First-principles data

r2SCAN gives Mn5Ga2Ge in P4/mmm a volume of 14.4 Å³/atom.
r2SCAN gives LiIrIn2 in Fm-3m a volume of 17.0 Å³/atom. In experiments on it, the volume is 16.88 Å³/atom (diffraction).
r2SCAN+U+rVV10 gives W3Re2O16 in C2, #5 a volume of 14.2 Å³/atom.
r2SCAN gives SiC in Pmc2_1, #26 a volume of 10.4 Å³/atom. Measurements on SiC (27-layer polytype, R3m) find a volume of 10.34 Å³/atom (diffraction).
r2SCAN gives HgPt4Te3 in P-3m1, #164 a volume of 23.0 Å³/atom.
r2SCAN predicts that LiCr2N3 in P-3m1 has a volume of 8.8 Å³/atom.
r2SCAN gives SrPbIn2Ge8N14 in P3 a volume of 12.8 Å³/atom.
r2SCAN+rVV10 predicts that LaTa3W2MoS12 in P3 has a volume of 19.6 Å³/atom.
HSE06 predicts that Ag4Zn4Sn3O12 in P3m1, #156 has a volume of 13.8 Å³/atom.
r2SCAN gives CaGaAlO4 in Imma, #74 a volume of 11.2 Å³/atom.
r2SCAN gives InNbBO3N in P3, #143 a volume of 16.5 Å³/atom.
r2SCAN+rVV10 gives Hg3Cd8TcTe8Se4 in Cm, #8 a volume of 32.5 Å³/atom.
r2SCAN predicts that La47Ni15InN in Cm, #8 has a volume of 30.2 Å³/atom.
r2SCAN predicts that Mg4Sc5Hf3N12 in C2/m, #12 has a volume of 11.2 Å³/atom.
r2SCAN predicts that CoNiPt in Imm2 has a volume of 12.4 Å³/atom.
r2SCAN+rVV10 predicts that IrAsSe in P2_1, #4 has a volume of 17.6 Å³/atom.
r2SCAN gives Sn2Nb2O7 in P2/c, #13 a volume of 15.7 Å³/atom.
r2SCAN+rVV10 gives BeSnP2 in P-3m1 a volume of 20.5 Å³/atom.
r2SCAN+rVV10 predicts that Cs4Cu3AuSi4S12 in C2, #5 has a volume of 27.2 Å³/atom.
r2SCAN+rVV10 gives NaMg4Ti in Pmma a volume of 22.4 Å³/atom.
r2SCAN+rVV10 predicts that NaSr3GaSbAsTe2 in P2_1/c, #14 has a volume of 31.9 Å³/atom.
r2SCAN+rVV10 gives Al6GeTcSi16O42(O2)3 in P1 a volume of 12.0 Å³/atom.
r2SCAN gives Nd7Pt3H in P63mc (no spin) a volume of 26.1 Å³/atom.
r2SCAN gives VBO4 in P21/c a volume of 14.5 Å³/atom.
HSE06 gives Cd23PtSe24 in C2/m, #12 (spin-unpolarized) a volume of 23.7 Å³/atom.
r2SCAN+rVV10 predicts that ordered K0.5Na0.5GaTi2O6 in C2/c, #15 has a volume of 12.6 Å³/atom.
r2SCAN gives Ir2CuC in P6_3/mmc, #194 (spin-unpolarized) a volume of 11.8 Å³/atom.
r2SCAN predicts that LaInTi2Sb2O12 in P2/c has a volume of 12.6 Å³/atom.
r2SCAN+rVV10 predicts that RbCrTe2 in R-3m has a volume of 30.5 Å³/atom.
r2SCAN+rVV10 predicts that Ac2Th in I4/mmm has a volume of 39.4 Å³/atom.
r2SCAN predicts that Na7EuBe8SiO4(AsO4)7 in I-4, #82 has a volume of 12.2 Å³/atom.
r2SCAN+U gives La14Zn10O31 in Pm, #6 a volume of 13.9 Å³/atom.